DFT results

With r²SCAN, we obtain for LaNiAl2 (Cmcm) a volume per atom of 19.8 Å³ per atom. Calculations on Ge3Si7 (R3m) with HSE06 yield a volume per atom of 20.9 Å³ per atom. With PBEsol, we obtain for AgCuGa4 (P4/mmm) a volume per atom of 17.2 Å³ per atom. With r²SCAN, we obtain for LuAuOS (Cmme) a volume per atom of 17.1 Å³ per atom. Calculations on AuCd-type MoPt (+0.5% uniaxial strain parallel to [001]) with HSE06 yield a volume per atom of 14.9 Å³ per atom. Calculations on MgCdTe2 (Pmc2_1) with LDA+U yield a volume per atom of 32.6 Å³ per atom. With PBEsol, we obtain for Ga5P2As2Sb (I-4m2) a volume per atom of 22.7 Å³ per atom. Calculations on AuGeBi (P3m1) with BEEF-vdW yield a volume per atom of 25.1 Å³ per atom. With r²SCAN, we obtain for Cd3Hg2STe4 (R3m) a volume per atom of 33.3 Å³ per atom. With r2SCAN+rVV10, we obtain for FePd2Cu (P4/mmm) (+0.75% uniaxial strain along [001]) a volume per atom of 13.4 Å³ per atom. Calculations on Sn2PtSe6 (P-31m) with rev-vdW-DF2 yield a volume per atom of 25.5 Å³ per atom. Calculations on CdMg4S4Se (I-4m2) with r2SCAN+D4 yield a volume per atom of 23.7 Å³ per atom. Calculations on HfSSe (P3m1) (at 6 GPa) with LDA yield a volume per atom of 19.7 Å³ per atom. With GFN1-xTB (tight binding), we obtain for Sn2Si3Ge3 (Pm) (+2% uniaxial strain parallel to [001]) a volume per atom of 25.3 Å³ per atom. Calculations on BaAg2SnS4 (I222) (-3.6% uniaxial strain parallel to [010]) with HSE06 yield a volume per atom of 25.3 Å³ per atom. Experiment gives unstrained BaAg2SnS4 (I222) a volume of 24.78 Å³/atom (diffraction). Calculations on BaRhPO6 (P312) with optPBE-vdW yield a volume per atom of 13.8 Å³ per atom. Calculations on AcF2I (P-3m1) with rVV10 yield a volume per atom of 24.4 Å³ per atom. Calculations on Na2Li2Cd2Se3S (C2) with r²SCAN yield a volume per atom of 23.6 Å³ per atom. With MS0, we obtain for GaAl3N2P2 (P3m1) a volume per atom of 15.4 Å³ per atom. Calculations on HgNO2 (P2_1/c) (under 6 GPa pressure) with r2SCAN+D3(BJ) yield a volume per atom of 13.0 Å³ per atom. With r²SCAN, we obtain for Cs2NaAsF6 (Fm-3m) a volume per atom of 17.3 Å³ per atom. With PET-MAD-S 1.6 (machine-learned potential), we obtain for AgZnInSe3 (P1) a volume per atom of 26.1 Å³ per atom. Calculations on TiV4W (F-43m) with MACE-MPA-0 (machine-learned potential) yield a volume per atom of 14.6 Å³ per atom. With HSE06+D3, we obtain for SrO4I2 (Ccce) a volume per atom of 19.6 Å³ per atom. With LAK, we obtain for K2NiF4-type Ca2SiO4 a volume per atom of 10.7 Å³ per atom. In experiments on Ca2SiO4 (P21/c), the volume is 14.02 Å³/atom (298 K, diffraction). Calculations on ZrTi2S2Se4 (P3m1) with r2SCAN+D3(BJ) yield a volume per atom of 22.2 Å³ per atom. With r²SCAN, we obtain for ScMgAu2 (P4/mmm) a volume per atom of 18.5 Å³ per atom. Calculations on D1a WNi4 with r2SCAN+rVV10 yield a volume per atom of 11.3 Å³ per atom. Measurements on WNi4 (I4/m) find a volume of 11.67 Å³/atom (diffraction). With PET-OMat-S (machine-learned potential), we obtain for InPS4 (I-4) (+0.5% uniaxial strain parallel to [001]) a volume per atom of 26.3 Å³ per atom. Measurements on unstrained InPS4 (I-4) find a volume of 23.87 Å³/atom (diffraction). With PBEsol, we obtain for MgCdSSe (Pmc2_1) a volume per atom of 25.3 Å³ per atom. Calculations on Ga3Al3P2Sb4 (P3m1) with PBEsol yield a volume per atom of 26.0 Å³ per atom. Calculations on Li2TiO3 (Cmmm) with HSE06 yield a volume per atom of 9.1 Å³ per atom. In the lab, Li2TiO3 (C2/c) shows a volume of 8.86 Å³/atom (diffraction).